Calculated properties

Within r2SCAN, radium gold bromide (RaAu$_2$Br$_6$) (Immm) (remark: without LO-TO splitting) is found to have a highest Γ-point phonon frequency of 232 1/cm.
Within PET-MAD-S 1.6+D3(BJ) (machine-learned potential), palladium lead fluoride (PdPbF$_6$) (R-3) (remark: without LO-TO splitting) is found to have a highest Γ-point phonon frequency of 561 1/cm.
fergusonite lanthanum orthoniobate (biaxial ε$_∥$ = -2.4%, (001) plane) was studied in r2SCAN (remark: without LO-TO splitting), where its highest Γ-point phonon frequency equals 803 1/cm. Experimentally, LaNbO4 (C2/c) has a highest zone-centre phonon of 803 cm⁻¹ (at room temperature, by Raman spectroscopy, on a polycrystal).
SbNO (Cc) was studied in rev-vdW-DF2 (remark: doubtful: it relaxed to a cell whose proportions differ from the given one's by over 8%; without LO-TO splitting), where its highest Γ-point phonon frequency equals 737 1/cm.
Within r2SCAN+rVV10, zirconium(IV) selenide (R-3m) (remark: without LO-TO splitting) is found to have a highest Γ-point phonon frequency of 250 1/cm.
Within PBEsol, La$_2$Au$_3$Ag intermetallic (Pmm2) (remark: without LO-TO splitting) is found to have a highest Γ-point phonon frequency of 164 1/cm.
Within r2SCAN+D3(BJ), calcium indium selenide (CaIn$_2$Se$_4$) (I422) (remark: without LO-TO splitting) is found to have a highest Γ-point phonon frequency of 252 1/cm.
Y$_3$LiNiCuAl$_3$ (P-6) was studied in PET-OMat-S (machine-learned potential) (remark: without LO-TO splitting), where its highest Γ-point phonon frequency equals 387 1/cm.
magnesium carbodiimide (R-3m) was studied in PBEsol (remark: without LO-TO splitting), where its highest Γ-point phonon frequency equals 2117 1/cm.
Within r2SCAN, Au$_2$AgCuIn$_2$ intermetallic (C2) (remark: without LO-TO splitting) is found to have a highest Γ-point phonon frequency of 211 1/cm.
CoSb2-type iridium dinitride (biaxial ε$_∥$ = -1.2%, (010) plane) was studied in CHGNet 0.3.0 (machine-learned potential) (remark: doubtful; without LO-TO splitting), where its highest Γ-point phonon frequency equals 768 1/cm.
GeS2 (P21/c) (on the lattice of SiS2) was studied in r2SCAN+D3(BJ) (remark: without LO-TO splitting), where its highest Γ-point phonon frequency equals 441 1/cm.
Within r2SCAN, barium tin germanide (Ba$_2$SnGe) (Amm2) (remark: without LO-TO splitting) is found to have a highest Γ-point phonon frequency of 162 1/cm.
Within r2SCAN, Y2CN2O2 (P-3m1) (-1.5% biaxial strain in the (0001) plane) (remark: without LO-TO splitting) is found to have a highest Γ-point phonon frequency of 2177 1/cm.
Cu2ZnSiSe2Te2 (Fmm2) (+2% uniaxial strain along [001]) was studied in PET-OMAD-S (machine-learned potential) (remark: without LO-TO splitting), where its highest Γ-point phonon frequency equals 364 1/cm.
BaMgAsCl (P4/nmm) was studied in PBEsol (remark: without LO-TO splitting), where its highest Γ-point phonon frequency equals 283 1/cm.